First-principles data

compound, symmetry, system, functional, result, observed
antifluorite Li2S, Fm-3m, -, r2SCAN meta-GGA, ρ_calc 1.656 g/cm^3; average nearest-neighbour interatomic distance 2.464 Å; a 5.691 Å; average of the 8 shortest interatomic distances from the Li site 2.655 Å, "density = 1.66 g/cm³ (given as specific gravity), a = 5.7 Å (fluorite)"
PbSb2O6-type NiSb2O6, -, -, DFT (PBEsol), ρ_calc 6.492 g/cm^3; average nearest-neighbour interatomic distance 2.018 Å; a 5.184 Å; c-axis length 4.376 Å; average of the 6 shortest interatomic distances from the Sb site 2.007 Å, "a = 5.076, c = 4.533 Å (powder XRD)"
Heusler LiNi2Sn, -, -2% biaxial strain in the (110) plane, DFT (PBE), ρ_calc 7.618 g/cm^3; average nearest-neighbour interatomic distance 2.542 Å; d_min(Ni–first shell) 2.533 Å; longest Ni–X distance (X = first-shell neighbor) 2.631 Å; strain perpendicular to the (110) plane 1.666 %, -
Na2AgScF6, Fm-3m, -, DFT (PBEsol), ρ_calc 3.211 g/cm^3; average nearest-neighbour interatomic distance 2.239 Å; a 8.650 Å; average of the 6 shortest interatomic distances from the Ag site 2.334 Å, -
NbNiAl2, Fm-3m, at 4.5 GPa, DFT (PBEsol), ρ_calc 6.194 g/cm^3; average nearest-neighbour interatomic distance 2.616 Å; average of the 12 shortest interatomic distances from the Nb site 2.751 Å, -
CaGeCS, Pmm2, -, DFT (PBEsol), ρ_calc 3.345 g/cm^3; average nearest-neighbour interatomic distance 2.184 Å; a 3.386 Å; length of lattice vector b 3.770 Å; c-axis length 6.098 Å; average of the 2 shortest interatomic distances from the Ca site 2.423 Å, -
InTlS2-III, -, -, r2SCAN meta-GGA, ρ_calc 6.583 g/cm^3; average nearest-neighbour interatomic distance 2.792 Å; a 3.863 Å; c-axis length 14.96 Å; average of the 6 shortest interatomic distances from the In site 2.655 Å, "a = 3.83, c = 14.88 Å (X-ray diffraction)"
B1 ZrN, -, +2% uniaxial strain along [001], DFT (PBEsol), ρ_calc 7.312 g/cm^3; average nearest-neighbour interatomic distance 2.269 Å; d_min(Zr–first shell) 2.269 Å; longest Zr–X distance (X = first-shell neighbor) 2.321 Å; average transverse strain -0.311 %, "unstrained ZrN (cubic, Fm-3m): density = 7.3 g/cm³ (293 K)"
Sc4YN5, I4/mmm, -, DFT (PBE), ρ_calc 4.606 g/cm^3; average nearest-neighbour interatomic distance 2.228 Å; a 3.263 Å; c-axis length 22.94 Å; average of the 6 shortest interatomic distances from the Y site 2.343 Å, -
SbOBr3, C2/m, -, r2SCAN+D3(BJ), ρ_calc 4.970 g/cm^3; average nearest-neighbour interatomic distance 2.397 Å; a 15.70 Å; length of lattice vector b 3.823 Å; c-axis length 9.483 Å; cell angle beta (conventional cell) 117.6 degrees, -
Sn3PtTe8, C2/m, -, PBE+D3(BJ), ρ_calc 7.635 g/cm^3; average nearest-neighbour interatomic distance 2.898 Å; a 23.25 Å; length of lattice vector b 4.215 Å; c-axis length 7.320 Å; cell angle beta (conventional cell) 107.6 degrees, -
NbSnS2Se2, P3m1, -, PBE+D3(BJ), ρ_calc 5.644 g/cm^3; average nearest-neighbour interatomic distance 2.582 Å; a 3.505 Å; c-axis length 11.99 Å; average of the 6 shortest interatomic distances from the Sn site 2.652 Å, -
YScTe2, R-3m, -, DFT (PBEsol), ρ_calc 6.146 g/cm^3; average nearest-neighbour interatomic distance 2.944 Å; a 4.197 Å; c-axis length 20.68 Å; average of the 6 shortest interatomic distances from the Y site 3.036 Å, -
H4MnO2Cl2, C2/m, -, DFT (PBE), ρ_calc 2.096 g/cm^3; average nearest-neighbour interatomic distance 1.388 Å; a 8.166 Å; length of lattice vector b 8.692 Å; c-axis length 3.755 Å; cell angle beta (conventional cell) 105.7 degrees, "density = 2.272 g/cm³ (pycnometry), a = 7.406, b = 8.803, c = 3.688 Å (298 K, X-ray powder diffraction, on the paper's own axes)"
LaNiCdSi, Cmmm, -, DFT (PBE), ρ_calc 6.760 g/cm^3; average nearest-neighbour interatomic distance 2.594 Å; a 4.166 Å; length of lattice vector b 18.09 Å; c-axis length 4.408 Å; average of the 4 shortest interatomic distances from the Cd site 2.674 Å, -
ScZn3, P6_3/mmc, -, DFT (PBE), ρ_calc 6.014 g/cm^3; average nearest-neighbour interatomic distance 2.761 Å; a 5.912 Å; c-axis length 4.398 Å; average of the 12 shortest interatomic distances from the Sc site 2.894 Å, -
Ti4Pt3CoSi8, Pm, -, DFT (PBE), ρ_calc 7.205 g/cm^3; average nearest-neighbour interatomic distance 2.433 Å; a 5.793 Å; length of lattice vector b 3.610 Å; c-axis length 11.71 Å; cell angle beta (conventional cell) 93.79 degrees, -
V2CN, R-3m, -, DFT (PBE), ρ_calc 5.980 g/cm^3; average nearest-neighbour interatomic distance 2.049 Å; a 2.930 Å; c-axis length 14.34 Å; average of the 6 shortest interatomic distances from the V site 2.072 Å, -
HfTiCN, R3m, -, DFT (PBEsol), ρ_calc 9.757 g/cm^3; average nearest-neighbour interatomic distance 2.186 Å; a 3.125 Å; c-axis length 15.24 Å; average of the 6 shortest interatomic distances from the Ti site 2.175 Å, -
zinc-blende ZnS, -, -1% biaxial strain in the (001) plane, DFT (PBEsol), ρ_calc 4.240 g/cm^3; average nearest-neighbour interatomic distance 2.314 Å; d_min(S–first shell) 2.314 Å; longest S–X distance (X = first-shell neighbor) 2.314 Å; strain perpendicular to the (001) plane 1.201 %, "unstrained ZnS (α, cubic, F-43m): density = 4.09 g/cm³ (293 K)"
Nb3CN, R3m, -, DFT (PBEsol), ρ_calc 8.126 g/cm^3; average nearest-neighbour interatomic distance 2.167 Å; a 3.096 Å; c-axis length 22.50 Å; d_avg (Nb site to first-shell neighbours) 2.186 Å, -
ordered W0.5Mo0.5Te2, P-6m2, -, rev-vdW-DF2, ρ_calc 8.600 g/cm^3; average nearest-neighbour interatomic distance 2.734 Å; a 3.535 Å; c-axis length 14.10 Å; average of the 6 shortest interatomic distances from the W site 2.737 Å, -
TaNb2P3, P-6m2, -, DFT (PBEsol), ρ_calc 8.183 g/cm^3; average nearest-neighbour interatomic distance 2.521 Å; a 3.289 Å; c-axis length 9.959 Å; average of the 6 shortest interatomic distances from the P site 2.522 Å, -
Pd, Fm-3m, -, DFT (PBE), ρ_calc 11.56 g/cm^3; average nearest-neighbour interatomic distance 2.786 Å; a 3.939 Å; average of the 12 shortest interatomic distances from the Pd site 2.786 Å, "density = 12.02 g/cm³ (at STP), a = 3.89 Å (cubic)"
NbMoSSe3, P3m1, -, PBE+D3(BJ), ρ_calc 6.427 g/cm^3; average nearest-neighbour interatomic distance 2.518 Å; a 3.312 Å; c-axis length 12.45 Å; average of the 6 shortest interatomic distances from the Nb site 2.572 Å, -
Cs2PbSe3, Cmcm, -, DFT (PBEsol), ρ_calc 5.105 g/cm^3; average nearest-neighbour interatomic distance 2.982 Å; a 13.46 Å; length of lattice vector b 9.625 Å; c-axis length 7.132 Å; d_avg (Se site to first-shell neighbours) 2.736 Å, -
diamond (C), -, +1% biaxial strain in the (001) plane, DFT (PBEsol), ρ_calc 3.486 g/cm^3; average nearest-neighbour interatomic distance 1.549 Å; d_min(C–first shell) 1.549 Å; longest C–X distance (X = first-shell neighbor) 1.549 Å; strain perpendicular to the (001) plane -0.263 %, "unstrained C (diamond, Fd-3m): density = 3.51 g/cm³ (type IIa)"
Mn2Ni4CdSi, R-3m, -, DFT (PBEsol), ρ_calc 8.342 g/cm^3; average nearest-neighbour interatomic distance 2.383 Å; a 4.062 Å; c-axis length 20.28 Å; average of the 14 shortest interatomic distances from the Cd site 2.728 Å, -
AuAsP2Se7, C2, -, DFT (PBEsol), ρ_calc 5.053 g/cm^3; average nearest-neighbour interatomic distance 2.248 Å; a 8.325 Å; length of lattice vector b 11.71 Å; c-axis length 6.260 Å; cell angle beta (conventional cell) 107.3 degrees, -
CoCd5O6, P3m1, -, DFT (PBEsol), ρ_calc 6.436 g/cm^3; average nearest-neighbour interatomic distance 2.115 Å; a 3.511 Å; c-axis length 17.33 Å; average of the 4 shortest interatomic distances from the Cd site 2.186 Å, -
Hg3Sb, Pm-3m, -, DFT-LDA, ρ_calc 13.15 g/cm^3; average nearest-neighbour interatomic distance 3.184 Å; a 4.503 Å; average of the 12 shortest interatomic distances from the Hg site 3.184 Å, -
TaHf2C3, Immm, -, DFT (PBE), ρ_calc 13.20 g/cm^3; average nearest-neighbour interatomic distance 2.276 Å; a 3.240 Å; length of lattice vector b 4.579 Å; c-axis length 9.732 Å; average of the 6 shortest interatomic distances from the Hf site 2.302 Å, -